NaBaF3 (space group Pm-3m) was studied in AM05, where its average electron effective mass equals 0.65 m_e.

Within r2SCAN, trigonal SnCSi2O8 (space group #156) (at a pressure of 3 GPa) is found to have a calculated electronic band gap of 3.60 eV.

orthorhombic Ag3Cu3Sn2 (space group #25) was studied in PET-MAD-S 1.6 (machine-learned potential), where its lowest q = 0 optical phonon frequency ν_opt (minus sign if imaginary) equals 46.06 cm⁻¹.

orthorhombic Ba2TiPbO6 (space group #38) (+1.2% biaxial strain parallel to (100)) was studied in PBEsol, where its calculated smallest direct gap equals 1.393 eV.

Within r2SCAN, monoclinic Hf2Ti3MoN6 (space group #8) is found to have a mean atomic volume of 10.4 A^3/atom.

cubic SnSiO4 (space group #216) was studied in PBE0, where its calculated electronic band gap equals 5.63 eV.

Measurements on SiO2 (P6222) at ambient pressure find a volume of 13.23 Å³/atom (diffraction). Within PBE+D3(BJ), beta-quartz SiO2 (at a pressure of 4 GPa) is found to have a mean atomic volume of 13.5 A^3/atom.

Within PBEsol, tetragonal SrAl4 (space group #139) (+0.8% biaxial strain parallel to (100)) is found to have a mean atomic volume of 22.0 A^3/atom.

rhombohedral Sc6GaN7 (space group #166) (lattice parameters set to Sc6InN7 values) was studied in PBEsol, where its mean nearest-neighbor separation equals 2.242 Å and its Ga-site bond length averaged over the 6 nearest neighbours equals 2.196 Å.

orthorhombic TaW2MoSe8 (space group #25) was studied in GFN1-xTB (tight binding), where its lowest q = 0 optical phonon frequency ν_opt (minus sign if imaginary) equals 19.08 cm⁻¹.

Within PBEsol, trigonal InGaN2 (space group #156) (remark: doubtful: it includes the strain energy of another functional's geometry) is found to have a formation energy per atom of -0.21 eV per atom.

Within PBE, monoclinic Sc4GaN5 (space group #12) is found to have an average electron effective mass of 0.31 m_e.